Computed values

Q: What does PET-OMAD-S (machine-learned potential) give for LaLuAl2O6 (P4/mmm) (6 GPa)?
A: The cell volume per atom is 10.1 Å3/atom.

Q: What does DFT-PBEsol give for In2AlGaSe6 (P1) (uniaxial strain ∥ [001]: +0.75%)?
A: The cell volume per atom is 26.6 Å3/atom.

Task: estimate the MACE-MPA-0 (machine-learned potential) result for Ni2AuAl (P4/mmm).
Answer: cell volume per atom 13.1 Å3/atom

Task: estimate the rVV10 result for C7H5NS5 (P-1).
Answer: cell volume per atom 13.7 Å3/atom

Task: estimate the r2SCAN+D3(BJ) result for tetrafluorobenzene (P21/c) (2 GPa).
Answer: cell volume per atom 9.7 Å3/atom
As measured, C6H2F4 (P21/c) at ambient pressure has a volume of 11.81 Å³/atom (173 K, diffraction).

Q: What does PET-OMAD-S (machine-learned potential) give for La8Pt2Se2TeS3 (C2/m)?
A: The cell volume per atom is 26.9 Å3/atom.

Task: estimate the OFR2 result for SnPd4In (Cmmm).
Answer: cell volume per atom 16.4 Å3/atom

Task: estimate the MS1 result for In2Al2NAs3 (Pmm2).
Answer: cell volume per atom 21.8 Å3/atom

Q: What does DFT-PBEsol give for Hf3Pt (Pm-3n)?
A: The cell volume per atom is 18.9 Å3/atom.

Task: estimate the PET-OMAD-S+D3(BJ) (machine-learned potential) result for carbon diselenide (R-3c) (1 GPa).
Answer: cell volume per atom 23.0 Å3/atom

Task: estimate the DFT-PBEsol result for LaYSbBi (R3m) (+1% uniaxial strain along [11-20]).
Answer: cell volume per atom 32.0 Å3/atom

Task: estimate the DFT-r2SCAN result for Ba8LaYS10 (P4).
Answer: cell volume per atom 30.7 Å3/atom

Task: estimate the DFT-r2SCAN result for TiNbZn4 (F-43m) (biaxial ε_∥ = -4.5%, (001) plane).
Answer: cell volume per atom 13.9 Å3/atom

Q: What does r2SCAN+D3(BJ) give for Pb4H6Cl10Si4 (P-1)?
A: The cell volume per atom is 25.6 Å3/atom.

Task: estimate the DFT-r2SCAN result for Al2TaC2 (Immm) (at 4.5 GPa).
Answer: cell volume per atom 11.6 Å3/atom

Q: What does DFT-PBEsol give for LiHfIrGe (F-43m)?
A: The cell volume per atom is 14.8 Å3/atom.